First-principles data

Task: estimate the DFT (PBEsol) result for LiAlTaP$_3$ (space group Ama2, No. 40).
Answer: atomic volume 19 Å^3/atom

Task: estimate the MACE-MPA-0 (machine-learned potential) result for TiTaN$_2$O (space group Fmmm, No. 69) (remark: without LO-TO splitting).
Answer: highest-frequency Γ mode without LO–TO splitting 979 cm^-1

Q: What does DFT (r2SCAN) give for ordered CoGe$_{0.4}$Si$_{0.6}$ (space group P4/mmm, No. 123) (remark: doubtful)?
A: The ΔH$_f$ is -0.2 eV/atom.

Task: estimate the MACE-MPA-0 (machine-learned potential) result for Hf4WSi5 (space group R-3m).
Answer: atomic volume 18 Å^3/atom

Q: What does DFT (PBE) give for VTiCN (space group R3m)?
A: The mean density of states in a window of roughly ±0.2 eV centred on E$_F$ is 0.430 states/eV per atom and the mean Fermi speed is 4.188 10⁵ m/s.

Q: What does DFT (PBE) give for YScTa$_2$O$_8$ (space group C2, No. 5)?
A: The crystal density is 7.231 g cm⁻³, the average nearest-neighbor distance ⟨d$_{NN}$⟩ is 1.968 angstrom, the length of lattice vector a is 6.901 angstrom, the unit-cell edge length b is 10.90 angstrom, the unit-cell edge length c is 5.031 angstrom and the conventional unit cell angle β is 130.8 deg.

Experiment gives Fe3Si (Fm-3m) at ambient pressure a volume of 11.34 Å³/atom (diffraction).
Q: What does DFT (PBEsol) give for Fe3Si (space group Fm-3m) (at 10 GPa)?
A: The atomic volume is 10 Å^3/atom.

Task: estimate the SevenNet-0 (machine-learned potential) result for Mg$_2$ZnS$_3$ (space group P$\bar{3}$m1, No. 164) (remark: without LO-TO splitting).
Answer: highest-frequency Γ mode without LO–TO splitting 315 cm^-1